First-principles data

With PBEsol, we obtain for tetragonal Sr2MnFeO6 in P4/mmm (under biaxial strain of -1.6% in the (100) plane) a DOS within ~0.2 eV of EF of 0.325 states/eV per atom, a spin polarisation of the electronic states near the Fermi level of 28.08 %, a maximum site-projected spin moment of 2.740 μ_B, a strain energy of 6.784 meV/atom and an average in-plane normal stress (+ tensile, − compressive) of -5.967 GPa.

With PET-OMat-S (machine-learned potential), we obtain for monoclinic W2As3 in C2/m (uniaxially strained by +0.8% along [100]) a strain energy of 0.454 meV/atom and a uniaxial tensile stress (negative in compression) of 1.033 GPa.

With MACE-MPA-0 (machine-learned potential), we obtain for rhombohedral ordered Ga0.5Al1.5O3 in R-3 (R-3 ordering, 50% unlike pairs) a formation energy from the elements of -2.9 eV/atom.

Calculations on GaHg in P213 with PET-OMAD-S (machine-learned potential) yield a cell volume per atom of 21 Å3/atom.

With PBE+U, we obtain for trigonal SrNi2Si2O8 in P-3m1 a formation energy from the elements of -2.3 eV/atom.

With LDA (VWN), we obtain for hexagonal LiCaGa in P-6m2 (under biaxial strain of -2.4% in the (0001) plane) a calculated band-gap energy of 0.0 eV.

Calculations on hexagonal BN with LDA yield a minimum optical phonon frequency ω_min at the Γ point (imaginary modes negative) of 40.69 cm^-1.

Calculations on monoclinic ordered Sc0.25Ga0.5Al0.25N in Pm ([010] axis strained by +2%, remaining dimensions unchanged) with PBE yield an electron effective mass m* of 0.26 m_0.

With GFN1-xTB (tight binding), we obtain for trigonal Ge5C in P3m1 a cell volume per atom of 21 Å3/atom.

Calculations on rhombohedral BiFeO3 in R3m with PBE yield a total magnetic moment per atom of 0.7 Bohr magnetons per atom. In the lab, BiFeO3 (perovskite) shows a saturation moment per atom of 0.01 μB (in a saturating field, 5 K, weak ferromagnetism of canted antiferromagnet, epitaxial film, SQUID magnetometry).

Calculations on 1T-TaSe2 in P-3m1 (under biaxial strain of +1% in the (0001) plane) with rev-vdW-DF2 yield a DOS within ~0.2 eV of EF of 0.542 states/eV per atom, an average Fermi velocity of 5.031 10⁵ m/s, a strain energy of 2.024 meV/atom and an average in-plane normal stress (+ tensile, − compressive) of 1.494 GPa.

With r²SCAN, we obtain for KGe3P3 in Pmc21 (+2.4% biaxial strain in the (001) plane, other dimensions held) a calculated band-gap energy of 1.3 eV.

With rev-vdW-DF2, we obtain for rosiaite (PbSb2O6) (under biaxial strain of +1.6% in the (10-10) plane) an orientationally averaged effective hole mass (harmonic average) of 0.709 m_0, a strain energy of 3.496 meV/atom and an average in-plane normal stress (+ tensile, − compressive) of 2.212 GPa.

Calculations on 15R-SiC (under biaxial strain of +0.5% in the (0001) plane) with GFN1-xTB (tight binding) yield a cell volume per atom of 11 Å3/atom. In the lab, unstrained SiC (P3m1) shows a volume of 10.34 Å³/atom (diffraction).

Calculations on trigonal Al2NP in P3m1 (under biaxial strain of +2.4% in the (10-10) plane) with LDA yield a cell volume per atom of 15 Å3/atom.

With PBE, we obtain for orthorhombic ordered Ga0.5Al0.5P0.5Sb0.5 in Pmm2 (remark: doubtful: the gap is so narrow that the bands may be inverted) an orientationally averaged effective hole mass (harmonic average) of 0.144 m_0.